Zr₃PtRhPdAlIn₂ (Pm, no. 6)
functional: HSE06
volume: 18.6 Å³ per atom

Mg₂PdNi (P4/mmm, no. 123), tin on the magnesium site, 1 out of 16
functional: r2SCAN+SOC
density of states within about 0.4 eV of the Fermi level: 0.381 states/eV per atom

Na₃Ba₃PBi₂ (P6̄2m, no. 189), (101̄0) face, 21.7 Å thick film
functional: HSE06
ionization potential: 3.12 eV

BeSnSb2 (I-42d), (110) surface, 14.9 Å film
functional: PBEsol
surface energy: 0.72 J/m²

ordered V₂Al₀.₅Ga₂.₅ (P1, no. 1)
functional: r2SCAN
computed band gap: 0.00 eV

Zr₂MoSi₆ (C222, no. 21), neutral silicon vacancy (next to 3 Mo, 5 Si and 2 Zr), simulation box of 36 atoms
functional: r2SCAN+SOC
density of states within about 0.4 eV of the Fermi level: 0.334 states/eV per atom

La₂PtAl₆Si₄ (R3̄m, no. 166), tin on the silicon site (site 1 of 2), 1 out of 16
functional: optB88-vdW
remark: doubtful: it includes the strain energy of another functional's geometry
substitution energy: 0.72 eV

SrGa₆ (P4/nbm, no. 125), (101) face, 11.9 Å thick film
functional: HISS
remark: doubtful: the cells may differ in a second way, such as a distortion that only some of them made, so their differences needn't come from the stated change
work function: 3.65 eV

B19′ TiPd, (010) face, 6.8 Å thick film
functional: EAM (force field)
remark: doubtful
surface energy: 1.39 J/m²

Y2IrNi (Amm2), (010) surface, 7.7 Å film
functional: LDA
density of states within about 0.2 eV of the Fermi level: 0.748 states/eV per atom

CrRu₂ (C2/m, no. 12), (001) face, 6.0 Å thick film
functional: r2SCAN+SOC
remark: doubtful: it includes the strain energy of another functional's geometry
surface energy: 2.66 J/m²

InGa₄P₂Sb₃ (R3m, no. 160), (112̄0) face, 6.3 Å thick film
functional: HSE06
electron affinity: 4.48 eV

SrMg₂H₆ (P3̄1m, no. 162)
functional: PET-OMat-S+D3(BJ) (machine-learned potential)
energy of formation: -0.36 eV per atom

Hf₄IrPd (P4/mcc, no. 124), gold on the palladium site, 1 out of 4
functional: PBEsol
substitution energy: 0.28 eV

Sr₃Au₉Ag₂ (C2/m, no. 12), gallium on the gold site (8-fold site), 1 out of 18
functional: r2SCAN
substitution energy: -0.06 eV

polonium dioxide (Fm3̄m, no. 225), antimony on the polonium site, 1 out of 16
functional: r2SCAN
lattice constant a: 5.442 Å
mean distance from the doped site to its 8 nearest neighbours: 2.308 Å
change in volume per atom: -0.598 %

δ-Pd₂Al₃ (P3̄m1, no. 164)
functional: HSE06
density of states within about 0.4 eV of the Fermi level: 0.197 states/eV per atom

Ba₄PtPd₂ (I4̄2d, no. 122), gold on the platinum site, 1 out of 4
functional: r2SCAN+SOC
density of states within about 0.4 eV of the Fermi level: 0.552 states/eV per atom

barium molybdate (C2/c, no. 15), germanium on the molybdenum site, 1 out of 4
functional: r2SCAN
net spin moment of the cell: 2 μB
largest spin moment on one atom: 0.560 μB
median energy of the optical transitions: 7.011 eV

SrMgGa₄ (P6̄m2, no. 187), (112̄0) face, 4.4 Å thick film
functional: vdW-DF3-opt2
remark: doubtful
density of states within about 0.2 eV of the Fermi level: 0.720 states/eV per atom

MoNiP (Pnma), (110) surface, 9.2 Å film
functional: HSEsol
remark: doubtful: it includes the strain energy of another functional's geometry
surface energy: 2.31 J/m²

Sr₄NiPd₃Se₈ (C2/m, no. 12)
functional: r2SCAN
density: 5.465 g/cm³
mean distance to the nearest neighbour: 2.604 Å
lattice constant a: 15.31 Å
lattice constant b: 7.003 Å
lattice constant c: 10.41 Å
β of the conventional cell: 132.2 °

Ba₄Au₃, (10-11) film, around 9 angstroms thick, outermost barium swapped out for lanthanum
functional: BLYP
computed band gap: 0.00 eV

MgCrGaS₄ (Imma, no. 74)
functional: LDA
largest spin moment on one atom: 2.668 μB

Nb4AlC3 (P63/mmc), Sn substituting for Al, 12.5% Sn
functional: TM
density of states within about 0.4 eV of the Fermi level: 0.328 states/eV per atom

BaAl2Te4 (P4/nbm), (100) surface, 16.9 Å film
functional: BEEF-vdW
computed band gap: 1.88 eV

TaCo6Al5 (Cmmm)
functional: r2SCAN
remark: doubtful
bulk modulus: 190 GPa

wurtzite-derived Mg₂PN₃, cobalt on the phosphorus site, x_Co = 12.5%
functional: DD-r2SCANH
computed widest gap near the Fermi level: 3.377 eV
computed gap between filled and empty levels: 3.377 eV
measured: undoped Mg2PN3 (Cmc21): optical gap 5.0 eV (at an unstated temperature, by diffuse reflectance spectroscopy)

Ti₃NbGe₅Si₃ (P2, no. 3), neutral silicon vacancy (next to 5 Ge, 1 Nb, 4 Si and 4 Ti), simulation box of 36 atoms
functional: WC
density of states within about 0.4 eV of the Fermi level: 0.423 states/eV per atom

Mg₃Au₂Ag₂ (R3̄m, no. 166)
functional: r2SCAN
volume: 17.7 Å³ per atom

MoReS4, sheet
functional: PBEsol
ionization potential: 4.67 eV

Ba2MgO3 (C2/c), (001) surface, 6.2 Å film
functional: WC
remark: doubtful: it includes the strain energy of another functional's geometry
surface energy: 0.89 J/m²